{"compound": "SrAg2Al3", "space_group": "P6/mmm", "method": "HSE", "remark": "doubtful: it includes the strain energy of another functional's geometry", "energy of formation [eV per atom]": -0.3}
{"compound": "cubic BaO₆SrTaTl", "space_group": "F4̄3m, #216", "method": "GGA-PBEsol", "mean electronic relative permittivity": 5.122, "long-wavelength refractive index (mean over directions)": 2.263, "birefringence (extraordinary less ordinary index)": 0.000}
{"compound": "orthorhombic Ag₂Cl₃Cs", "space_group": "Immm, #71", "method": "r²SCAN", "remark": "without LO-TO splitting", "top optical phonon [cm⁻¹]": 221}
{"compound": "MnFeAl2", "space_group": "P4/mmm", "system": "+2% biaxial strain in the (100) plane", "method": "r²SCAN", "lowest optical phonon at the zone centre (negative if imaginary) [cm⁻¹]": 180.0}
{"compound": "MoB3", "space_group": "R-3m", "method": "PET-OMAD-S (machine-learned potential)", "elastic constant C44 [GPa]": 220.9, "Poisson's ratio (Hill average)": 0.188, "longitudinal speed of sound in a polycrystal [km/s]": 9.486, "transverse speed of sound in a polycrystal [km/s]": 5.880, "elastic Debye temperature [K]": 925.5}
{"compound": "tetragonal Ag₆S₂Se", "space_group": "I4/mmm, #139", "method": "DFT-LDA", "volume [Å³ per atom]": 19}
{"compound": "rhombohedral Cl₆CsNa₂Rh", "space_group": "R3̄, #148", "method": "GGA-PBEsol", "energy of formation [eV per atom]": -1.4}
{"compound": "rhombohedral MoV₆", "space_group": "R3̄, #148", "method": "DFT-LDA", "density of states within about 0.2 eV of the Fermi level [states/eV per atom]": 1.486}
{"compound": "CsNaOsO4", "space_group": "I-4", "method": "HSE", "volume [Å³ per atom]": 24}
{"compound": "Sc4Au6CuPd", "space_group": "I4mm", "method": "SevenNet-0 (machine-learned potential)", "shear modulus (Hill average) [GPa]": 24.64, "Young's modulus (Hill average) [GPa]": 69.04, "elastic constant C11 [GPa]": 148.7, "elastic constant C12 [GPa]": 88.71, "elastic constant C13 [GPa]": 101.6, "elastic constant C33 [GPa]": 167.8}
{"compound": "tetragonal Ni₂RhTi", "space_group": "I4/mmm, #139", "system": "on the lattice of TiRhCu2", "method": "DFT-LDA", "density of states within about 0.2 eV of the Fermi level [states/eV per atom]": 1.251, "mean Fermi velocity [10⁵ m/s]": 1.812, "spin polarisation near the Fermi level [%]": -19.32, "largest spin moment on one atom [μB]": 0.312}
{"compound": "2H-gallium monophosphide", "system": "-1.5% biaxial strain in the (10-10) plane", "method": "r²SCAN", "lattice constant c [Å]": 6.241, "density [g/cm³]": 4.221, "mean distance to the nearest neighbour [Å]": 2.340, "shortest distance from Ga to its first shell of neighbours [Å]": 2.340, "longest distance from Ga to its first shell of neighbours [Å]": 2.352, "strain normal to the (10-10) plane [%]": 0.810, "measured": "GaP (P63mc): a = 3.842, c = 6.335 Å (nanostructure, synchrotron X-ray diffraction); unstrained GaP (zincblende, F-43m): density 4.14 g/cm³ (300 K)"}
{"compound": "cubic AuInLiY", "space_group": "F4̄3m, #216", "method": "r²SCAN", "volume [Å³ per atom]": 20}
{"compound": "tetragonal CdMg₂Se₄Zn", "space_group": "P4̄m2, #115", "system": "+2% biaxial strain in the (110) plane, other dimensions held", "method": "r²SCAN", "mean distance to the nearest neighbour [Å]": 2.580, "shortest distance from Cd to its first shell of neighbours [Å]": 2.675, "longest distance from Cd to its first shell of neighbours [Å]": 2.675}
{"compound": "orthorhombic PtSeTe", "space_group": "Pmn2₁, #31", "method": "GGA-PBEsol", "energy of formation [eV per atom]": -0.2}
{"compound": "orthorhombic Ag₂K₂Se₄Ti", "space_group": "C222, #21", "method": "r²SCAN", "lowest optical phonon at the zone centre (negative if imaginary) [cm⁻¹]": 27.81, "mean electronic relative permittivity": 5.068, "long-wavelength refractive index (mean over directions)": 2.251}
{"compound": "tetragonal niobium(IV) fluoride", "space_group": "I4/mmm, #139", "method": "optB86b-vdW", "density of states within about 0.4 eV of the Fermi level [states/eV per atom]": 0.608}
{"compound": "LiTaIrAl", "space_group": "F-43m", "system": "+4.5% biaxial strain in the (001) plane, other dimensions held", "method": "GGA-PBEsol", "remark": "doubtful", "static permittivity": 39}
{"compound": "cubic GaSiZr₆", "space_group": "Pm3̄, #200", "method": "PET-OMat-S (machine-learned potential)", "bulk modulus [GPa]": 98}
{"compound": "tetragonal AgAuBr₃Cl₂Cs₃", "space_group": "I4mm, #107", "method": "rMS-RPBEl", "mean electron mass [electron masses]": 0.51}
{"compound": "rhombohedral Hf₃N₂", "space_group": "R3̄m, #166", "system": "on the lattice of Ti3N2", "method": "MS-PBEl", "density of states within about 0.2 eV of the Fermi level [states/eV per atom]": 0.334}
{"compound": "Sc3HfZr2Ni6", "space_group": "C2/m", "system": "+2% biaxial strain in the (001) plane, other dimensions held", "method": "PET-MAD-S 1.6 (machine-learned potential)", "remark": "without LO-TO splitting", "top optical phonon [cm⁻¹]": 218}
{"compound": "orthorhombic NTi₃", "space_group": "Cmmm, #65", "method": "r²SCAN", "density [g/cm³]": 4.778, "mean distance to the nearest neighbour [Å]": 2.061, "lattice constant a [Å]": 4.357, "lattice constant b [Å]": 8.476, "lattice constant c [Å]": 2.967, "mean distance from the N site to its 6 nearest neighbours [Å]": 2.074}
{"compound": "monoclinic CaS₂Se₃Sr₄", "space_group": "Cm, #8", "method": "r2SCAN+SOC", "remark": "doubtful: it includes the strain energy of another functional's geometry", "energy of formation [eV per atom]": -2.4}
{"compound": "cubic MnNi₇", "space_group": "Fm3̄m, #225", "method": "r2SCAN+rVV10", "energy of formation [eV per atom]": -0.1}
{"compound": "BaRhCoP2", "space_group": "I-4m2", "method": "HSE", "lowest optical phonon at the zone centre (negative if imaginary) [cm⁻¹]": 92.94}
{"compound": "MgAg2SnS4", "space_group": "I-4", "method": "BEEF-vdW", "energy of formation [eV per atom]": -0.6}
{"compound": "orthorhombic N₂TaV", "space_group": "Pmn2₁, #31", "method": "HSE12s+SOC", "density of states within about 0.2 eV of the Fermi level [states/eV per atom]": 0.216}
{"compound": "trigonal CSi₁₁", "space_group": "P3m1, #156", "method": "GGA-PBEsol", "lowest optical phonon at the zone centre (negative if imaginary) [cm⁻¹]": 65.58}
{"compound": "orthorhombic SeSnSr₂Te₃", "space_group": "Ama2, #40", "method": "evGW0@r2SCAN", "calculated band gap [eV]": 2.6}
{"compound": "tetragonal Al₂Cu₃Ti", "space_group": "P4/mmm, #123", "method": "r²SCAN", "energy of formation [eV per atom]": -0.2}
{"compound": "monoclinic BaSrTe₄Ti", "space_group": "P2₁/m, #11", "method": "GGA-PBEsol", "highest zone-centre vibration of the computed cell [cm⁻¹]": 315.1}